DFT results

Cu3Au-type Ni3In by r2SCAN (remark: without LO-TO splitting) => highest zone-center phonon frequency 257 cm⁻¹
KIn2Cu3P2 [R-3m] by PBEsol => formation energy -0.05 eV per atom
Sn2Sc2Te5 [P-3m1] by r2SCAN+rVV10 (remark: without LO-TO splitting) => highest zone-center phonon frequency 233 cm⁻¹
BaSrBiF [P4/nmm], constrained to the BaCaBiF lattice by PBEsol+D3 => lowest optical phonon at the zone centre (negative if imaginary) 50.33 cm⁻¹
SrMgAu2Ga2 [P-3m1] by rev-vdW-DF2 => density of states within about 0.2 eV of the Fermi level 0.375 states/eV per atom
BeZn3S4 [I-42m] by ωB97X (remark: doubtful: it includes the strain energy of another functional's geometry) => energy relative to the P-43m structure -8.22 meV/atom
RbIrTe2 [P63/mmc] by vdW-DF3-opt2 (remark: without LO-TO splitting) => highest zone-center phonon frequency 176 cm⁻¹
CdSiF6 [Fm-3m] by PBEsol => static dielectric constant 4.9
Rb2AcYTe3S [Pm] by HSE06 => calculated band gap 2.28 eV
LaAgSb2 [P4/nmm] by r2SCAN => density of states within about 0.2 eV of the Fermi level 0.203 states/eV per atom
β-cristobalite SiO2 [I-42d], [110], [001] shear strain component = +3% by r2SCAN (remark: without LO-TO splitting) => highest zone-center phonon frequency 1138 cm⁻¹ [measured: unstrained SiO2 (P42/mnm): highest zone-centre phonon = 966.2 cm⁻¹ (Raman)]
AlB2-type ZrB2 [P6/mmm] by r2SCAN => lattice constant a 3.167 Å, lattice constant c 3.552 Å, density 6.073 g/cm³, mean distance to the nearest neighbour 2.069 Å, shortest distance from B to its first shell of neighbours 1.828 Å, longest distance from B to its first shell of neighbours 1.828 Å [measured: a = 3.167, c = 3.529 Å, density = 6.1 g/cm³ (hexagonal, hP3)]